ordered RbCl₀.₈I₀.₂ in P4/mmm, #123 (pressurized to 1.5 GPa) was studied in HSE06@PBE, where its calculated minimum direct band gap equals 5.084 eV. hexagonal WO₃ in P6/mmm, #191 was studied in DFT (r2SCAN), where its cell volume per atom equals 15.1 Å^3/atom. Experiment gives it a volume of 14.99 Å³/atom (diffraction). Within DFT-PBE, tetragonal BaTiO3 in P4mm (remark: without LO-TO splitting) is found to have a highest optical phonon frequency at Γ of 572 cm-1. As measured, BaTiO3 (P4mm) has a highest zone-centre phonon of 515 cm⁻¹ (single crystal, Raman). B3 Ni1 Pd2 in Cmcm, #63 (uniaxial strain ε = +3% along [010]) was studied in DFT-PBEsol, where its near-Fermi-level density of states (DOS, window half-width ≈ 0.4 eV) equals 0.306 states/eV per atom, its E(ε) − E(0) equals 4.846 meV per atom and its uniaxial stress (+ tensile, − compressive) equals 5.230 GPa. NiAs-type MgS was studied in DFT-PBEsol, where its relative energy vs. the P63mc polymorph equals -47.55 meV per atom. CuAu-ordered GaAs₀.₅P₀.₅ in P4̄m2, #115 was studied in DFT-PBE, where its cell volume per atom equals 22.2 Å^3/atom. A sheet of SnTiS2Se2 was studied in SevenNet-0 (machine-learned potential), where its ΔHf equals -0.81 eV atom⁻¹. Al2 Ni1 Rh1 in P4/mmm, #123 ((001) plane strained biaxially by -3.6%) was studied in DFT-PBE, where its lowest Γ-point phonon frequency excluding acoustic modes (imaginary reported as negative) equals 149.2 cm-1. Within DFT-PBE, Mg1 Mo2 Nb1 in P2/m, #10 is found to have a calculated Eg of 0.00 eV. Within PET-MAD-S 1.6+D3(BJ) (machine-learned potential), Pt1 S4 Zr1 in P2/m, #10 (uniaxial strain ε = +3% along [010]) is found to have an E(ε) − E(0) of 8.522 meV per atom and a uniaxial stress (+ tensile, − compressive) of 4.387 GPa. Within DFT-PBE, Cu4 Mg1 O5 in R3m, #160 is found to have a magnetic moment of 0.08 Bohr magnetons per atom. 2H-CuScO₂ in P6₃/mmc, #194 was studied in DFT-PBEsol, where its ρ equals 4.626 g/cm3, its avg. NN distance rNN equals 1.890 Å, its cell parameter a equals 3.207 Å, its cell parameter along the c axis equals 11.32 Å and its ⟨d⟩ from the Sc site to its 6 NNs equals 2.111 Å. As measured, it has a = 3.219, c = 11.404 Å (300 K, diffraction). Within DFT-PBEsol, ordered Ge₂.₅Si₀.₅N₄ in I4̄, #82 ((100) plane strained biaxially by -3%) is found to have a cell parameter along the c axis of 6.514 Å, a ρ of 5.565 g/cm3, an avg. NN distance rNN of 1.796 Å, a shortest Ge–X distance (X in the first shell) of 1.820 Å, a longest Ge bond length in the first coordination shell of 1.857 Å and a (100) out-of-plane strain of 3.574 %. A sheet of CoNiBr4 was studied in HSE03, where its conduction band minimum below the vacuum level equals 4.32 eV. Within DFT-PBE, Cu1 O2 S1 V1 in P4/mmm, #123 is found to have a cell volume per atom of 13.2 Å^3/atom. Within PBE0@PBE, scheelite-type ZrSiO₄ is found to have a calculated minimum direct band gap of 7.170 eV.